At the GGA-PBEsol level, a nanosheet of As2Se2S shows an E_vac − E_CBM of 3.43 eV.
At the LDA level, TiTa3Nb2C3 [Cm] shows a mean density of states in a window of roughly ±0.4 eV centred on EF of 0.503 states/eV per atom.
At the LDA level, AlB2-type HfB2 [P6/mmm] shows a calculated bandgap of 0.00 eV. When it is measured, the band gap is 0 eV (a metal, no gap).
According to r2SCAN+D3(BJ)-ATM, a nanosheet of CdTeMoO6 [P-421m] (number of layers: 1) has an E_vac − E_CBM of 4.68 eV.
According to PET-OMAD-S (machine-learned potential), the (001) surface of Si2C [Fd-3m] (4.0 Å film) has a specific surface energy of 0.86 J/m^2.
According to HSEsol, a substitutional B impurity at the Sn site (B_Sn) in zinc-blende SnC (doped with 25% boron) has a calculated widest gap in the density of states around EF of 1.665 eV and a calculated electronic gap between occupied and empty levels of 0.000 eV.
According to GGA-PBEsol, ordered Ta0.5Nb0.5As0.5P0.5 [Imm2] has a lattice constant a of 3.346 Å, a b-axis lattice constant of 3.404 Å and a lattice constant c of 11.44 Å.
At the LDA level, KYF4 [R-3m] shows a V/N of 14.8 A^3/atom. In experiments on KYF4 (P32), the volume is 16.39 Å³/atom (293 K, diffraction).
According to PET-OMat-S+D3(BJ) (machine-learned potential), ordered YGa0.5Al0.5N2(010) [Cm] (7.0-Å-thick slab) has a specific surface energy of 1.07 J/m^2.
According to GGA-PBE, a neutral Pt vacancy (V_Pt) (site 1 of 4) in ordered PtGe0.25Si0.75 [Pm] (32 atoms/cell) has a mean density of states in a window of roughly ±0.4 eV centred on EF of 0.270 states/eV per atom.
According to r2SCAN+rVV10, a nanosheet of MnBi2Se2Te2 [R-3m] (2 monolayers) has an ionisation energy of 5.44 eV.
At the GGA-PBEsol level, ordered Cd0.6Hg0.4S [R3m] shows a calculated widest gap in the density of states around EF of 0.232 eV and a calculated electronic gap between occupied and empty levels of 0.232 eV.